Computed values

Within DFT-LDA, an indium substitutional on germanium (In_Ge) in Mg₃ZnGe₂O₈ [R-3m] (1/4 substitution) is found to have a calculated largest eigenvalue gap in the neighborhood of the Fermi level of 2.094 eV and a calculated highest occupied to lowest unoccupied eigenvalue gap of 0.000 eV.

Within HISS, a silicon substitutional on carbon (Si_C) in Y₂CSe [P6₃/mmc] (1/8 substitution) is found to have a calculated largest eigenvalue gap in the neighborhood of the Fermi level of 0.496 eV and a calculated highest occupied to lowest unoccupied eigenvalue gap of 0.496 eV.

A tin substitutional on scandium (Sn_Sc) in Sc₆MoO₁₂ [R-3] (1/18 substitution) was studied in r²SCAN, where its calculated largest eigenvalue gap in the neighborhood of the Fermi level equals 2.204 eV and its calculated highest occupied to lowest unoccupied eigenvalue gap equals 0.462 eV.

ordered PbS₀.₅Te₀.₅ [R3m] was studied in GGA-PBEsol, where its calculated largest eigenvalue gap in the neighborhood of the Fermi level equals 0.658 eV and its calculated highest occupied to lowest unoccupied eigenvalue gap equals 0.658 eV.

Within HSE, a neutral gallium-on-indium antisite defect (Ga_In) (site 1 of 2) in ScInGaN₃ [C2] (48-atom supercell) is found to have a calculated largest eigenvalue gap in the neighborhood of the Fermi level of 3.095 eV and a calculated highest occupied to lowest unoccupied eigenvalue gap of 3.095 eV.

A neutral zirconium-on-hafnium antisite defect (Zr_Hf) (site 3 of 4) in Hf₄ZrSSe₉ [P3m1] (45-atom supercell) was studied in SCAN+rVV10, where its calculated largest eigenvalue gap in the neighborhood of the Fermi level equals 0.686 eV and its calculated highest occupied to lowest unoccupied eigenvalue gap equals 0.686 eV.

InGa₂P₃ [C2] was studied in DD-r2SCANH, where its calculated largest eigenvalue gap in the neighborhood of the Fermi level equals 2.272 eV and its calculated highest occupied to lowest unoccupied eigenvalue gap equals 2.272 eV.

A cerium substitutional on tantalum (Ce_Ta) in orthorhombic lanthanum tantalate (1/4 substitution) was studied in HSE, where its calculated largest eigenvalue gap in the neighborhood of the Fermi level equals 2.270 eV, its calculated highest occupied to lowest unoccupied eigenvalue gap equals 1.923 eV, its net magnetic moment of the simulation cell (spin only) equals 1 μ_B and its maximum spin magnetic moment on a single atom equals 0.488 μ_B.

Within DD-r2SCANH, a selenium substitutional on oxygen (Se_O) (6-fold site) in Ca₂Ga₂O₅ [Ima2] (1/20 substitution) is found to have a calculated largest eigenvalue gap in the neighborhood of the Fermi level of 4.519 eV and a calculated highest occupied to lowest unoccupied eigenvalue gap of 4.519 eV.

A lead substitutional on gallium (Pb_Ga) in ordered Ga₀.₂Al₀.₈N [I4/m] (1/4 substitution) was studied in HSE, where its calculated largest eigenvalue gap in the neighborhood of the Fermi level equals 2.120 eV, its calculated highest occupied to lowest unoccupied eigenvalue gap equals 0.282 eV, its net magnetic moment of the simulation cell (spin only) equals 1 μ_B and its maximum spin magnetic moment on a single atom equals 0.232 μ_B.

An yttrium substitutional on scandium (Y_Sc) in BaScTe₃ [P-1] (1/6 substitution) was studied in HSE (remark: doubtful: it relaxed to a cell whose proportions differ from the given one's by over 8%), where its calculated largest eigenvalue gap in the neighborhood of the Fermi level equals 1.930 eV and its calculated highest occupied to lowest unoccupied eigenvalue gap equals 1.930 eV.

A thallium substitutional on indium (Tl_In) (site 1 of 2) in In₂Ga₃Al₂P₇ [R3m] (doped with 25% thallium) was studied in GGA-PBEsol, where its calculated largest eigenvalue gap in the neighborhood of the Fermi level equals 0.690 eV and its calculated highest occupied to lowest unoccupied eigenvalue gap equals 0.690 eV.

Within HISS, a neutral vacancy on the zinc sublattice (V_Zn) (site 3 of 7) in Zn₇S₅Te₂ [Cm] (28-atom supercell) (remark: doubtful: the moment doesn't fit the electron count, so bands are partly filled on this k-mesh) is found to have a calculated largest eigenvalue gap in the neighborhood of the Fermi level of 2.376 eV, a calculated highest occupied to lowest unoccupied eigenvalue gap of 0.000 eV, a net magnetic moment of the simulation cell (spin only) of 1 μ_B and a maximum spin magnetic moment on a single atom of 0.485 μ_B.

Within HSE, Sc5GaN6 [C2/m] is found to have a calculated largest eigenvalue gap in the neighborhood of the Fermi level of 1.495 eV and a calculated highest occupied to lowest unoccupied eigenvalue gap of 1.495 eV.

Within DD-RSH-CAM, CsYZnSe₃ [Cmcm] is found to have a calculated largest eigenvalue gap in the neighborhood of the Fermi level of 3.911 eV and a calculated highest occupied to lowest unoccupied eigenvalue gap of 3.911 eV. Experiment gives it a band gap of 2.41 eV ((010) face, optical).

Within PBEsol+D3(BJ), Cd substituting for Al (site 2 of 2) in Ga2Al3P5 [C2] (1 in 9) is found to have a calculated largest eigenvalue gap in the neighborhood of the Fermi level of 1.418 eV and a calculated highest occupied to lowest unoccupied eigenvalue gap of 0.000 eV.

Within PBEsol0, a tin substitutional on lead (Sn_Pb) in K₂H₆PbO₆ [R-3] (1/4 substitution) is found to have a calculated largest eigenvalue gap in the neighborhood of the Fermi level of 4.880 eV and a calculated highest occupied to lowest unoccupied eigenvalue gap of 4.880 eV.

The neutral zirconium self-interstitial (Zrᵢ) in Zr₂N₂O [I4/mmm] (25-atom supercell) was studied in r²SCAN (remark: doubtful: the moment doesn't fit the electron count, so bands are partly filled on this k-mesh), where its calculated largest eigenvalue gap in the neighborhood of the Fermi level equals 1.460 eV and its calculated highest occupied to lowest unoccupied eigenvalue gap equals 0.000 eV.

Within HSE, Au substituting for In in delafossite AgInO2 [R-3m] (1 in 7) is found to have a calculated largest eigenvalue gap in the neighborhood of the Fermi level of 1.424 eV, a calculated highest occupied to lowest unoccupied eigenvalue gap of 1.424 eV, a net magnetic moment of the simulation cell (spin only) of 2 μ_B and a maximum spin magnetic moment on a single atom of 0.880 μ_B. As measured, undoped AgInO2 (R-3m) has a band gap of 2.0 eV.

A neutral vacancy on the thallium sublattice (V_Tl) (site 2 of 2) in Tl₂BiAsTe₄ [P2/m] (32-atom supercell) was studied in r²SCAN, where its calculated largest eigenvalue gap in the neighborhood of the Fermi level equals 0.519 eV and its calculated highest occupied to lowest unoccupied eigenvalue gap equals 0.000 eV.

A silicon substitutional on germanium (Si_Ge) (site 1 of 2) in HfTiGe₂O₈ [P2] (1/8 substitution) was studied in GGA-PBEsol, where its calculated largest eigenvalue gap in the neighborhood of the Fermi level equals 2.622 eV and its calculated highest occupied to lowest unoccupied eigenvalue gap equals 2.622 eV.

An antimony substitutional on selenium (Sb_Se) in Cd₆SSe₂Te₃ [C222] (1/4 substitution) was studied in r²SCAN, where its calculated largest eigenvalue gap in the neighborhood of the Fermi level equals 0.440 eV and its calculated highest occupied to lowest unoccupied eigenvalue gap equals 0.000 eV.

Within HSEsol, HgZnTe2 [Pna21] is found to have a calculated largest eigenvalue gap in the neighborhood of the Fermi level of 0.901 eV and a calculated highest occupied to lowest unoccupied eigenvalue gap of 0.901 eV.

In4Se3S [R3m] was studied in r2SCAN+rVV10, where its calculated largest eigenvalue gap in the neighborhood of the Fermi level equals 0.878 eV and its calculated highest occupied to lowest unoccupied eigenvalue gap equals 0.878 eV.